Simulation summary

compound & symmetry & system & measured & method & remark & result \\
\hline
Ga4TeS3Se2 & Cm & - & - & HSE06 & - & average distance from S to its 3 nearest neighbors 2.338 Å; average distance from Te to its 3 nearest neighbors 2.640 Å \\
tetragonal mercury telluride & P4_2/mnm, No. 136 & (001) plane strained biaxially by +1% & - & Stillinger-Weber (force field) & - & lowest q = 0 optical phonon frequency ν_opt (minus sign if imaginary) 17.30 cm⁻¹ \\
cubic Zr2MoPt & Fm-3m, No. 225 & - & - & LDA & - & volume per atom 17.5 A^3/atom \\
tetragonal Gd2AsO2 & I4/mmm, No. 139 & - & - & HSE06 & - & aggregate shear-wave velocity V_S 1.948 km/s; elastic-constant Debye temperature T_D 244.3 K \\
cubic Cr4NiGaS8 & F-43m, No. 216 & - & - & r²SCAN & doubtful: the run may have ended in a false, metastable or unconverged electronic or spin state & electronic density of states near the Fermi level (within about 0.4 eV) 0.266 states/eV per atom; spin polarization around the Fermi energy -82.33 % \\
Al6MoWCo4 & I4/mmm & - & - & GGA-PBEsol & - & electronic density of states near the Fermi level (within about 0.4 eV) 0.614 states/eV per atom; spin polarization around the Fermi energy 1.21 %; largest on-site spin moment 0.067 μ_B \\
CdZn3O4 & Amm2 & - & - & GGA-PBEsol & - & elastic-constant Debye temperature T_D 306.6 K \\
eta-manganese(II) nitride & I4/mmm, No. 139 & (001) plane strained biaxially by +3% & unstrained Mn3N2 (I4/mmm): ordered moment = 3.4 μB (for Mn, 11 K, neutron powder diffraction) & r2SCAN+rVV10 & - & electronic density of states near the Fermi level (within about 0.4 eV) 0.270 states/eV per atom; largest on-site spin moment 3.615 μ_B; strain energy per atom 17.78 meV atom⁻¹; average in-plane stress (tensile positive) 8.749 GPa \\